Calculated properties

Compound & Space group & Case & experimental value & Method & Volume [Å³ per atom] \\
\hline
brucite MgH2O2 & P-3m1 & at 6 GPa & MgH2O2 (P-3m1) at ambient pressure: volume 8.20 Å³/atom (diffraction) & PBEsol+D3(BJ) & 7.1 \\
SrZnSbF & P4/nmm & - & - & PET-OMAD-S (machine-learned potential) & 21.1 \\
zinc-blende GaAs & F-43m & pressure: 8 GPa & GaAs (F-43m) at ambient pressure: volume 22.59 Å³/atom (diffraction) & PBEsol & 20.7 \\
zinc-blende BeSe & F-43m & pressure: 4 GPa & - & r2SCAN & 16.5 \\